DFT results

At the DFT-r2SCAN level, Sr4Ga3Sn (space group #25) shows a Fermi-level density of states g(EF) in the presence of SOC of 0.59 per eV per atom.

At the r²SCAN+U level, WO(PO4) (space group C2/c) shows an electron effective mass along the c axis of 0.60 m₀, a me* (⊥ bc) of 1.2 m₀ and a conduction-band effective mass along b of 13 m₀.

According to r²SCAN+U+rVV10, VRe2O9 (space group #36) has an average spin moment ms per V site including the moments it induces of 1 μB.

At the DFT-HSE06 level, SrAuO2 (space group #51) shows a calculated band-gap energy (incl. SOC) of 0.00 eV.

According to DFT-r2SCAN, Y5Ga3 (space group #193) has a volume per atom of 26.5 Å³/atom. In experiments on Y5Ga3 (P4/ncc), the volume is 25.85 Å³/atom (diffraction).

According to r²SCAN+U shifted to the HSE06 gap, FeTiO3 (space group P1) has a refractive index along c* at a wavelength of 589 nm of 2.37, a 589 nm refractive index along an indicatrix axis inclined at 33° to b of 2.52 and a refractive index for 589 nm light polarised at an angle of 3° to the a-axis of 2.53.

At the DFT-r2SCAN level, MgMn3Fe3P4 (space group P-6m2) shows a lightness in the CIE L*a*b* color space of 77, a CIELAB a* (+ red, − green) of -4, a b* of 3 and a C* value in CIELAB color space of 5.

According to DFT-r2SCAN, SrRu2GeP (space group #107) has a 4d orbital population per Ru atom (occupied states) of 7.6, a centroid of the occupied Ru 4d PDOS (EF = 0) of -2.47 eV, a 4s orbital population per Ge atom (occupied states) of 1.5, a centroid of the occupied Ge 4s PDOS (EF = 0) of -8.96 eV, a 4p orbital population per Ge atom (occupied states) of 2.9 and a centroid of the occupied Ge 4p PDOS (EF = 0) of -3.24 eV.

According to DFT-r2SCAN, HfTi3Al2 (space group #164) has a Fermi-level density of states g(EF) in the presence of SOC of 0.94 per eV per atom and a cohesion energy calculated with SO coupling of 4.86 eV/atom.

According to DFT-r2SCAN, CsCl-type MgRh (space group Pm-3m) has a mean Bader charge on magnesium atoms of 1.58 e and a mean Bader charge on rhodium atoms of -1.58 e.

At the DFT-r2SCAN level, YCo2SiC (space group Cmcm) shows an imaginary part of the dielectric constant due to interband transitions at 0.5 eV of 29, an imaginary part of the dielectric constant due to interband transitions at 0.75 eV of 18, an imaginary part of the dielectric constant due to interband transitions at 1 eV of 27, an imaginary part of the dielectric constant due to interband transitions at 1.25 eV of 25, an imaginary part of the dielectric constant due to interband transitions at 1.5 eV of 19 and an imaginary part of the dielectric constant due to interband transitions at 2 eV of 23.

At the r²SCAN+rVV10 shifted to the HSE06 gap level, C10H11BrO3 (space group Cc) shows a refractive index n (λ → ∞) of 1.74, a clamped-ion dielectric permittivity ε(∞) of 3.04, a refractive index n (λ = 589 nm) of 1.78, a zero-frequency electronic birefringence Δn(0) of 0.210, a birefringence Δn at 589 nm of 0.233 and an Abbe number of 29.

According to DFT-r2SCAN, Y3Mg3PtCuAg (space group #174) has a DOS at the Fermi level of 0.79 per eV per atom.

At the DFT-r2SCAN level, Ra2SnO4 (space group #139) shows a main component Vzz of the EFG tensor at Ra of -3.84 ×10²¹ V/m², a η of the EFG at Ra of 0.00, a main component Vzz of the EFG tensor at Sn of -12.3 ×10²¹ V/m² and a η of the EFG at Sn of 0.00.

According to r²SCAN+rVV10, La5ZnTe4 (space group #87) has a DOS at the Fermi level of 0.49 per eV per atom.

According to r²SCAN+rVV10, C16H12N2O8Zn (space group #43) has a volume per atom of 9.7 Å³/atom.

At the DFT-r2SCAN level, CsGdCdO3 (space group #63) shows an E_form of -2.20 eV/atom.

According to DFT-r2SCAN, KCu3Se2 (space group #12) has an elastic stiffness C44 of 14.6 GPa, an elastic stiffness C55 of 18.1 GPa, an elastic stiffness C66 of 11.7 GPa, an elastic stiffness C15 of -6.6 GPa, an elastic stiffness C25 of 3.5 GPa and an elastic stiffness C35 of 3.8 GPa.

According to DFT-r2SCAN, Y3RhGa5 (space group P-62m) has a lightness in the CIE L*a*b* color space of 78, a CIELAB a* (+ red, − green) of 1, a b* of 0.00 and a C* value in CIELAB color space of 1.

At the DFT-r2SCAN level, AgZn3Ga3 (space group #176) shows an E_form of 0.10 eV/atom.

At the DFT-r2SCAN level, ScAuZn (space group Immm) shows a plasma frequency of 4.68 eV, a root mean square (RMS) electron velocity on the Fermi surface of 5.98 ×10⁵ m/s, a λ × ρ0 of 14.2 ×10⁻¹⁶ Ω m², a minimum unscreened plasma frequency of 4.14 eV, a maximum Drude plasma frequency of 5.56 eV and a resistivity × MFP along the best axis of 10.0 ×10⁻¹⁶ Ω m².

According to DFT-r2SCAN, ScCu3Ge2 (space group #12) has an E_form of -0.32 eV/atom.

According to r²SCAN+U, CuSO4·H2O (space group #2) has a magnetization M of 0.00 μ_B/atom.

At the DFT-r2SCAN level, Ca12MgAg5 (space group Immm) (remark: metallic, and in good metals electrons carry most of the heat) shows a ratio of bulk modulus to shear modulus of 2.23, a longitudinal sound velocity of 3.79 km/s, a transverse speed of sound of 2.01 km/s, a mean sound speed of 2.25 km/s, a Debye temperature (ΘD) of 210 K and a κL,min of 0.43 W m⁻¹ K⁻¹.